Simulation summary

When Cs3Rb5(SH)4I4 in R3m is calculated with r2SCAN+rVV10, the atomic volume is 36.3 Å^3/atom. We ran r2SCAN+rVV10 on ScAl3C3 in P63/mmc and found that its atomic volume is 11.5 Å^3/atom. Experiment gives it a volume of 11.68 Å³/atom (diffraction). When rhombohedral Sr2BeAl in R3m is calculated with r2SCAN+rVV10, the atomic volume is 33.4 Å^3/atom. When rhombohedral GaGeSe in R-3m is calculated with r2SCAN+D4, the atomic volume is 24.1 Å^3/atom. When monoclinic MgIn2Se2S2 in P2/m is calculated with r2SCAN+rVV10, the atomic volume is 22.2 Å^3/atom. When tetragonal Ti2In5 in P4/mbm is calculated with r2SCAN, the atomic volume is 21.6 Å^3/atom. When triclinic LiPtAsO5 in P-1 is calculated with r2SCAN, the atomic volume is 11.1 Å^3/atom. When monoclinic LiCoSiO4 in C2 is calculated with r2SCAN+U, the atomic volume is 11.9 Å^3/atom. We ran LDA on hexagonal Sc2MoTc3 in P63/mmc and found that its atomic volume is 16.4 Å^3/atom. When cubic Na4PdAu3 in Im-3m is calculated with r2SCAN, the atomic volume is 19.8 Å^3/atom. When tetragonal Rb3Ba2ReO4(AsO4)2 in I41/acd is calculated with r2SCAN0, the atomic volume is 18.5 Å^3/atom. When rhombohedral Sb2TeSe2 in R-3m is calculated with r2SCAN+rVV10, the atomic volume is 28.9 Å^3/atom. In experiments on Sb2TeSe2 (R3m), the volume is 28.79 Å³/atom (diffraction).